Crystal	Symmetry	experimental value	Theory	Remark	Highest Γ-point phonon frequency [cm⁻¹]
SnSb2Te4	R-3m	highest zone-centre phonon 162.4 cm⁻¹ (rhombohedral septuple-layer, single crystal, 300 K, Raman)	rVV10	without LO-TO splitting	151